## C2H5N3O3 (Cc), at 1 GPa
HSE06+BSE results
electron–hole binding energy of the lowest direct excitonic state: 2.389 eV
optical gap (lowest bright exciton): 3.726 eV

## Ba2AlGaSn2H2 (P3m1), +2.25% uniaxial strain along [0001]
DFT-HSE06 results
calculated minimum direct band gap: 1.026 eV

## orthorhombic ordered Zn0.2Hg0.8S0.4Se0.6 (Imm2)
Stillinger-Weber (force field) results
lowest optical phonon frequency at Γ (imaginary shown as negative): 37.06 1/cm

## LaCN2Cl (P21/m)
DFT-PBEsol results
static dielectric constant ε0: 13.9

## rhombohedral SrSnZr2O6 (R3)
SCAN results
V/N: 15.7 Å^3/atom

## orthorhombic WB4 (Immm), +3.38% [100]/[010] shear strain
DFT-PBEsol results
N(E) within ~0.2 eV of EF: 0.084 states/eV per atom
elastic strain energy: 9.146 meV atom⁻¹
stress in shear: 10.24 GPa

## A-type Y2O3, uniaxial [11-20] strain of -2%
PET-OMat-S+D3(BJ) (machine-learned potential) results
V/N: 13.5 Å^3/atom
experiment: unstrained Y2O3 (Ia-3): volume 14.90 Å³/atom (295 K, diffraction)

## cubic TiMo3 (Fm-3m)
r2SCAN+rVV10 results
N(E) within ~0.2 eV of EF: 0.788 states/eV per atom
average vF: 5.734 10⁵ m/s

## tetragonal Ti2WP2 (P4/mbm), using the Ti2WB2 cell parameters
DFT-PBEsol results
K0: 443 GPa

## hexagonal SrRh6Sn3As (P-6m2)
rSCAN results
N(E) within ~0.4 eV of EF: 0.425 states/eV per atom

## orthorhombic CuAgSb2S4 (Pmn21)
DFT-PBEsol results
V/N: 21.2 Å^3/atom

## tetragonal Ni3Fe (I4/mmm)
DFT-HSE06 results
remark: doubtful
V/N: 11.2 Å^3/atom
experiment: Ni3Fe (Pm-3m): volume 11.14 Å³/atom (diffraction)

## orthorhombic SrCu3InSe4 (Ama2)
DFT-PBEsol results
V/N: 22.4 Å^3/atom

## Al2SbP (I-42d), at 2 GPa
DFT-HSE06 results
length of lattice vector a: 9.886 angstrom
cell length c: 8.193 angstrom
mass density: 3.429 g/cm^3
mean distance to the closest neighbouring atom: 2.429 angstrom
min. Al–1NN distance: 2.376 angstrom
distance from aluminum to the furthest atom in its first coordination sphere: 2.604 angstrom

## orthorhombic ordered GaSbSe1.5Te1.5 (Imm2), using the Sc2Sb2Se3Te3 cell parameters
DFT-HSE06 results
calculated energy band gap: 0.00 eV

## InGa6Sb4As3 (R3m)
vdW-DF results
calculated energy band gap: 0.00 eV

## cubic TaMn2Ga (Fm-3m)
WC results
calculated energy band gap: 0.00 eV

## orthorhombic LiAgScAlSe4 (Aem2)
AK13 results
remark: doubtful
orientationally averaged effective hole mass (harmonic average): 1.127 m₀

## monoclinic ordered MnP0.25As0.75 (Pm)
DFT-PBEsol results
min. P–1NN distance: 2.238 angstrom
distance from phosphorus to the furthest atom in its first coordination sphere: 2.464 angstrom

## rhombohedral ordered Cd0.75Hg0.25S0.5Se0.5 (R3m), (11-20) plane strained biaxially by +0.8%
DFT-HSE06 results
calculated minimum direct band gap: 1.114 eV
elastic strain energy: 0.765 meV atom⁻¹
mean in-plane stress σ∥ (positive = tensile): 0.688 GPa

## tetragonal FeIr2Zn (P4/mmm), (001) biaxial strain, ε∥ = +3%, ε⊥ = 0
r2SCAN+SOC results
calculated energy band gap: 0.00 eV

## monoclinic ordered TaMo0.5W0.5SiC3 (Cm), (001) plane strained biaxially by +1.2%
DFT-HSE06 results
calculated energy band gap: 0.00 eV

## tetragonal Na2TlScCl6 (P4/mmm)
PET-OMAD-S (machine-learned potential) results
V/N: 31.3 Å^3/atom

## Ta2NbMo5 (I4/mmm)
PET-MAD-S 1.6 (machine-learned potential) results
remark: without LO-TO splitting
highest phonon wavenumber at q = 0 (without LO–TO splitting): 234 1/cm

## hexagonal Ni2Mo3O8 (P63mc), (0001) plane strained biaxially by -2%
DFT-PBEsol results
remark: doubtful: this method may have relaxed the cell to another structure than the given one
V/N: 10.8 Å^3/atom

## BiTe2Br4 (P-1)
PET-OMat-S+D3(BJ) (machine-learned potential) results
V/N: 35.6 Å^3/atom

## Sr2CuF6 (Cmce)
evGW0@r2SCAN results
calculated energy band gap: 8.87 eV

## orthorhombic Ti3Sn, pressure: 4 GPa
DFT-r2SCAN results
length of lattice vector a: 5.673 angstrom
lattice constant b: 10.39 angstrom
cell length c: 4.692 angstrom
mass density: 6.303 g/cm^3
mean distance to the closest neighbouring atom: 2.790 angstrom
min. Sn–1NN distance: 2.836 angstrom
experiment: Ti3Sn (Cmcm): a = 5.87, b = 10.37, c = 4.76 Å (93 K, powder X-ray diffraction, on the paper's own axes); Ti3Sn (P63/mmc) at ambient pressure: density 6 g/cm³

## tetragonal Cu2GaMnSe4 (I-42m)
DFT-r2SCAN results
net spin moment: 0.50 μB per atom

## Ca3HfZrO7 (I4mm)
DFT-r2SCAN results
V/N: 14.0 Å^3/atom

## Fe6SiC2F6 (P-31m)
rev-vdW-DF2 results
N(E) within ~0.4 eV of EF: 0.729 states/eV per atom
spin polarization P close to the Fermi level: -78.95 %
largest local magnetic moment (spin contribution): 2.012 μB

## VTi5C6 (C2/m)
DFT-r2SCAN results
V/N: 9.9 Å^3/atom